Computed values

HSE12s predicts that hcp gold [P6_3/mmc] (-0.5% uniaxial strain along [11-20]) has a calculated band gap Eg of 0.00 eV. Experimentally, unstrained Au (Fm-3m) has a band gap of 0 eV (a metal, no gap).